Calculated properties

compound & symmetry & case & theory & result & experiment \\
\hline
hexagonal Lu$_2$ZrN$_2$S$_2$ & P-6m2 & - & PBE & cell length a 3.564 Å; c-axis length 11.57 Å; calculated density 6.959 g/cm³; nearest-neighbor distance averaged over all atoms 2.427 Å & - \\
α-Si$_3$N$_4$ & - & - & PBEsol & cell length a 7.771 Å; c-axis length 5.633 Å; calculated density 3.163 g/cm³; nearest-neighbor distance averaged over all atoms 1.731 Å & a = 7.75, c = 5.62 Å (α), density = 3.19 g/cm³ (α) \\
tetragonal V$_2$O$_2$Se & I4$_1$md & at 1.5 GPa & PBEsol & cell length a 5.581 Å; c-axis length 8.905 Å; calculated density 5.097 g/cm³; nearest-neighbor distance averaged over all atoms 1.977 Å; shortest V–X distance (X in the first shell) 1.872 Å; first-shell V bond distance (max.) 1.888 Å & - \\
TaNbO5 & Pm & - & PBE & cell length a 3.867 Å; lattice parameter b 3.881 Å; c-axis length 6.840 Å; calculated density 5.952 g/cm³; nearest-neighbor distance averaged over all atoms 1.934 Å; angle between the a and c axes of the conventional cell 105.9 deg & - \\
trigonal Cs$_4$Au$_6$S$_5$ & P31m & +0.5% uniaxial strain along [0001] & PBEsol & cell length a 10.22 Å; c-axis length 5.350 Å; calculated density 6.428 g/cm³; nearest-neighbor distance averaged over all atoms 2.621 Å; shortest S–X distance (X in the first shell) 2.298 Å; first-shell S bond distance (max.) 2.305 Å & unstrained Cs4Au6S5 (P31m): a = 10.243, c = 5.29 Å (diffraction) \\
BaSrZr2O6 & P4/mmm & - & r²SCAN & cell length a 5.910 Å; c-axis length 4.177 Å; calculated density 5.729 g/cm³; nearest-neighbor distance averaged over all atoms 2.261 Å; shortest Ba–X distance (X in the first shell) 2.955 Å; first-shell Ba bond distance (max.) 2.971 Å & - \\
orthorhombic ordered W$_{0.5}$Mo$_{0.5}$O$_3$ & Pmc2$_1$ & +1% uniaxial strain along [010] & rVV10 & cell length a 3.739 Å; lattice parameter b 3.914 Å; c-axis length 14.13 Å; calculated density 6.037 g/cm³; nearest-neighbor distance averaged over all atoms 1.789 Å; shortest Mo–X distance (X in the first shell) 1.686 Å & - \\
CsMn2P2 & I4/mmm & -1.6% biaxial strain in the (001) plane & PBEsol & cell length a 3.697 Å; c-axis length 14.66 Å; calculated density 5.051 g/cm³; nearest-neighbor distance averaged over all atoms 2.506 Å; shortest Mn–X distance (X in the first shell) 2.248 Å; first-shell Mn bond distance (max.) 2.248 Å & unstrained CsMn2P2 (I4/mmm): a = 4.098, c = 14.215 Å (diffraction) \\
monoclinic PtNi$_7$Ge$_2$Si$_6$ & Pm & +2.4% biaxial strain in the (010) plane & PBEsol & cell length a 5.349 Å; lattice parameter b 3.275 Å; c-axis length 11.63 Å; calculated density 7.493 g/cm³; nearest-neighbor distance averaged over all atoms 2.310 Å; shortest Si–X distance (X in the first shell) 2.248 Å & - \\
monoclinic ordered Hf$_{0.5}$Zr$_{0.5}$O$_2$ & Pc & -4.5% biaxial strain in the (001) plane & PBEsol & cell length a 4.801 Å; lattice parameter b 4.995 Å; c-axis length 5.219 Å; calculated density 8.856 g/cm³; nearest-neighbor distance averaged over all atoms 2.022 Å; shortest Hf–X distance (X in the first shell) 1.984 Å & - \\
hexagonal NiCo$_2$SiGe & P-6m2 & +1.5% biaxial strain in the (0001) plane & PBE & cell length a 3.846 Å; c-axis length 4.938 Å; calculated density 7.277 g/cm³; nearest-neighbor distance averaged over all atoms 2.360 Å; shortest Ge–X distance (X in the first shell) 2.469 Å; first-shell Ge bond distance (max.) 2.535 Å & - \\
monoclinic Cd$_3$STe$_2$ & Cm & at 2 GPa & r²SCAN & cell length a 19.14 Å; lattice parameter b 4.425 Å; c-axis length 8.878 Å; calculated density 5.671 g/cm³; nearest-neighbor distance averaged over all atoms 2.636 Å; shortest S–X distance (X in the first shell) 2.524 Å & - \\
trigonal Ga$_2$B$_4$N$_5$As & P3m1 & at 1 GPa & PBE+D3(BJ) & cell length a 2.578 Å; c-axis length 21.95 Å; calculated density 4.306 g/cm³; nearest-neighbor distance averaged over all atoms 1.719 Å; shortest B–X distance (X in the first shell) 1.489 Å; first-shell B bond distance (max.) 1.571 Å & - \\
orthorhombic TiTaNbN$_3$ & Imm2 & +2.4% biaxial strain in the (010) plane & r²SCAN & cell length a 3.134 Å; lattice parameter b 4.298 Å; c-axis length 9.562 Å; calculated density 9.381 g/cm³; nearest-neighbor distance averaged over all atoms 2.135 Å; shortest Ta–X distance (X in the first shell) 2.164 Å & - \\
wurtzite AlP & P63mc & at 1.5 GPa & PBEsol & cell length a 3.840 Å; c-axis length 6.305 Å; calculated density 2.390 g/cm³; nearest-neighbor distance averaged over all atoms 2.353 Å; shortest P–X distance (X in the first shell) 2.353 Å; first-shell P bond distance (max.) 2.363 Å & AlP (sphalerite, F-43m) at ambient pressure: density = 2.36 g/cm³ (X-ray density) \\
tetragonal KNi$_2$Se$_2$ & I4/mmm & - & PBEsol & cell length a 3.879 Å; c-axis length 12.80 Å; calculated density 5.419 g/cm³; nearest-neighbor distance averaged over all atoms 2.542 Å & a = 3.91, c = 13.414 Å (tetragonal ThCr2Si2-type, powder, diffraction) \\
rhombohedral ordered Sc$_{0.5}$In$_{0.5}$N & R-3m & - & PBE & cell length a 3.280 Å; c-axis length 15.74 Å; calculated density 6.379 g/cm³; nearest-neighbor distance averaged over all atoms 2.284 Å & - \\
tetragonal Ti$_2$CS$_2$ & I4/mmm & +0.5% biaxial strain in the (001) plane & PBE+D3(BJ) & cell length a 4.068 Å; calculated density 3.428 g/cm³; nearest-neighbor distance averaged over all atoms 2.235 Å; shortest C–X distance (X in the first shell) 2.034 Å; first-shell C bond distance (max.) 2.034 Å; strain along the (001) plane normal -0.552 % & - \\
cubic Li$_2$AgBi & Fm-3m & - & LDA & cell length a 6.501 Å; calculated density 7.995 g/cm³; nearest-neighbor distance averaged over all atoms 2.815 Å & - \\
orthorhombic Al$_3$As$_2$Sb & Imm2 & +2% biaxial strain in the (001) plane & PBEsol & cell length a 4.216 Å; lattice parameter b 12.64 Å; c-axis length 5.713 Å; calculated density 3.846 g/cm³; nearest-neighbor distance averaged over all atoms 2.506 Å; shortest As–X distance (X in the first shell) 2.477 Å & - \\
CoBi2GeO6 & R3 & - & LDA & cell length a 5.493 Å; c-axis length 13.24 Å; calculated density 9.294 g/cm³; nearest-neighbor distance averaged over all atoms 1.999 Å; shortest Ge–X distance (X in the first shell) 1.875 Å; first-shell Ge bond distance (max.) 1.945 Å & - \\
SnCdO2 & P4mm & at 3 GPa & rev-vdW-DF2 & cell length a 3.918 Å; c-axis length 13.77 Å; calculated density 6.205 g/cm³; nearest-neighbor distance averaged over all atoms 2.201 Å; shortest Cd–X distance (X in the first shell) 2.157 Å; first-shell Cd bond distance (max.) 2.257 Å & - \\
In2Si2O7 & C2/m & -1% biaxial strain in the (001) plane & PBEsol & cell length a 6.567 Å; lattice parameter b 8.572 Å; c-axis length 4.776 Å; calculated density 5.027 g/cm³; nearest-neighbor distance averaged over all atoms 1.721 Å; shortest Si–X distance (X in the first shell) 1.617 Å & In2Si2O7 (C2/m): a = 6.626, b = 8.604, c = 4.707 Å (single crystal, 300 K, single-crystal X-ray diffraction, on the paper's own axes); unstrained In2Si2O7 (C2/m): density = 5112 kg/m³ \\
HfZr2TiO8 & R-3m & - & PBEsol & cell length a 3.545 Å; c-axis length 34.20 Å; calculated density 7.182 g/cm³; nearest-neighbor distance averaged over all atoms 2.126 Å & - \\